an estimate of Ce³⁺'s light (r2SCAN+U ΔSCF and a learned potential's force constants) predicts that pyrochlore Lu$_2$Sn$_2$O$_7$ has an estimated Ce³⁺ Stokes shift of 0.35 eV and an estimated spectral width of each of the two luminescence bands of trivalent cerium at room temperature of 262 meV. In the lab, Ba3SiO5 (I4/mcm) shows a volume of 16.62 Å³/atom (diffraction). r2SCAN+rVV10 gives Ba$_3$SiO$_5$ in No. 140 a volume of 16 A^3/atom. r2SCAN+rVV10 gives zinc-blende MgS a magnetic moment per atom of 0.0 μB per atom. r2SCAN+rVV10 predicts that Cd$_2$SiS$_4$ in No. 82 has a K$_0$ of 42 GPa. r2SCAN predicts that cubic perovskite RbTaO$_3$ has a K$_0$ of 205 GPa. r2SCAN+rVV10 gives the rhodium indium tin selenide Rh$_3$InSnSe$_2$ in No. 166 a K$_0$ of 118 GPa. optB86b-vdW predicts that the lanthanum beryllium nitride LaBeN in No. 63 has a magnetic moment per atom of 0.0 μB per atom. r2SCAN gives the thallium actinium oxide TlAc$_3$O$_6$ in No. 36 a magnetic moment per atom of 0.0 μB per atom.